Calculated properties

With DFT-PBE, we obtain for potassium dichloroiodate(I) (space group P6₃/mmc, hexagonal) a calculated least direct gap of 1.58 eV.
With r2SCAN+rVV10, we obtain for Ga7As5Se2I2 (space group Imm2) a calculated band gap of a free layer of 1.36 eV.
When LaNbO4 (C2/c) is measured, the density is 5.906 g/cm³ (monoclinic, powder, X-ray density, XRD unit cell). With r2SCAN+rVV10, we obtain for fergusonite lanthanum niobate (space group C2/c, monoclinic) a density of 5.94 g/cm³, an energy above competing phases of -84 meV/atom and a cohesive energy of 7.20 eV/atom.
With r2SCAN+rVV10, we obtain for ZnSiSbAs (space group Cc) a density-of-states mass of the electrons of 1.27 mₑ, an electron mass in the lightest direction of 0.28 mₑ, an electron mass in the heaviest direction of 0.31 mₑ, an electrons' distance to the next band at their edge of 0.47 eV, a density-of-states mass of the holes of 0.30 mₑ and a hole mass in the lightest direction of 0.15 mₑ.
With Boltzmann equation in PET-MAD, on a structure that the potential relaxed and DFT didn't, we obtain for RbKTe₂ (space group P6₃/mmc, hexagonal) (temperature: 300) a share of the lattice thermal conductivity that is tunnelling between modes at 300 K by the Boltzmann equation in a learned potential of 7 %, a share of the heat-carrying phonons' scattering that is by four-phonon collisions at 300 K by the Boltzmann equation in a learned potential of 15 % and a free path beyond which half of the heat is carried at 300 K by the Boltzmann equation in a learned potential of 11.6 nm.
With DFT-r2SCAN, we obtain for Li5CuN2 (space group Pmmm) a density of 2.46 g/cm³ and a cohesive energy of 3.06 eV/atom.
With r2SCAN with spin-orbit coupling, we obtain for TlPbSeF (space group R3m, rhombohedral) a share of the conduction edge's spins on one axis in r2SCAN of 55 % and a valley splitting of the valence edge in r2SCAN of 0.000 meV.
Calculations on Zn₂GaSbN₄ (space group I4̄, tetragonal) with DFT-r2SCAN yield an energy of formation of -0.16 eV/atom.
With DFT-r2SCAN, we obtain for Pt₅TlSb (space group P4/mmm, tetragonal) a calculated band gap of 0.00 eV.
In experiments on K3SbS4 (Cmc21), the volume is 29.12 Å³/atom (diffraction). Calculations on K3SbS4 (space group I-43m) with r2SCAN+rVV10 yield a volume of 28.0 Å³/atom.
Calculations on Cs₂LiCl₃ (space group Cmcm, orthorhombic) with r2SCAN+rVV10 yield a depth of the polar well of 0.0 meV per atom and a barrier to reversing the polarisation of 0.0 meV per atom.
With r2SCAN+rVV10, we obtain for ReO₂I₂ (space group I4/mmm, tetragonal) a volume of 23.4 Å³/atom.
With HSE06, on the structure from r2SCAN+rVV10, we obtain for rubidium tetraiodozincate (space group P2₁/m, monoclinic) an electronic permittivity in HSE06 of 3.19.
With r2SCAN+rVV10, we obtain for InNb₆S₈ (space group P3̄, trigonal) an energy of formation of -1.25 eV/atom.
With DFT-PBE, we obtain for Sc₃P (space group Pnma, orthorhombic) a spin polarisation of the current, negative for the minority spin of 0.0 %.
With HSE06+D3, we obtain for Li₂ZrP₂ (space group P3̄m1, trigonal) a density of 3.50 g/cm³.
Calculations on Ra3Pd2PtHg3 (space group P-62m) with DFT-PBEsol yield a logarithmic mean energy of the phonons that couple of 6.3 meV and a product of λ and the phonons' mean square energy of 17 meV².
Calculations on ilmenite silver bismuthate with r2SCAN with spin-orbit coupling yield an inversion energy by r2SCAN (negative if inverted) of -0.05 eV.
Calculations on K₂BaW₂O₈ (space group R3̄m, rhombohedral) with DFT-r2SCAN yield a density of 5.24 g/cm³, an energy above competing phases of 1 meV/atom and a cohesive energy of 5.87 eV/atom.
Calculations on Li₂Cd₃SiAs₄ (space group I4̄2m, tetragonal) with DFT-r2SCAN yield a volume of 22.2 Å³/atom.
With r2SCAN+rVV10, we obtain for Mn₄Se₃S (space group P6̄m2, hexagonal) a density of 5.41 g/cm³, an energy above competing phases of 9 meV/atom and a cohesive energy of 4.09 eV/atom.
In experiments on WO3 (phase not stated), the band gap is 2.8 eV (indirect, approximate). With DFT-HSE06, we obtain for WO3 (space group P21/c) a calculated band gap of 3.24 eV.
With DFT-HSE06, we obtain for GaBN₂ (space group R3̄m, rhombohedral) a volume of 10.1 Å³/atom.
Calculations on 1T-lithium titanium disulfide (space group P3̄m1, trigonal) with vdW-DF3-opt2 yield an energy of formation of -1.55 eV/atom.
Calculations on LiSnBr3 (space group R3c) with r2SCAN+rVV10 yield a net moment of 0.00 μB/atom.
With DFT-r2SCAN, we obtain for BiSbF₆ (space group Pm, monoclinic) a net moment of 0.00 μB/atom.
In the lab, V2B3 (Cmcm) shows a formation enthalpy of -345.18 kJ/mol (298 K). With DFT-r2SCAN, we obtain for V2B3 (space group Cmcm) an energy of formation of -0.85 eV/atom.
With r2SCAN+rVV10 with independent particles and HSE06's gap, where absorption reaches 1 per μm, we obtain for AgGaTeSe (space group I212121) a photon energy at which absorption reaches 1 per μm of 1.41 eV.
With DFT-r2SCAN, we obtain for Sr₂Y₅As₅ (space group I4/mmm, tetragonal) a largest atomic moment of 0.03 μB, a magnetisation of 0.02 T and a size of the spin polarisation at Fermi level of 46 %.
Calculations on Cs2Nb3Sn5Br (space group P-6m2) with DFT-r2SCAN yield a spin polarisation of the current, negative for the minority spin of 5 %, a lowest plasma frequency of any direction of 0.09 eV, a highest plasma frequency of any direction of 3.97 eV, a resistivity times mean free path of 30.9 10⁻¹⁶ Ω m², a resistivity times mean free path, along the best axis of 20.6 10⁻¹⁶ Ω m² and a root-mean-square Fermi velocity of 6.27 10⁵ m/s.
With r2SCAN, of the electrons alone, at long wavelengths, we obtain for K₄Li₃Be₃(BF₄)F₁₂ (space group Cc, monoclinic) a birefringence of 0.002 and a refractive index of 1.309.
Calculations on ZrRuAs (space group P-62m) with DFT-PBEsol yield a resistivity at 300 K of a square wire 8 nm wide of 76.2 μΩ cm.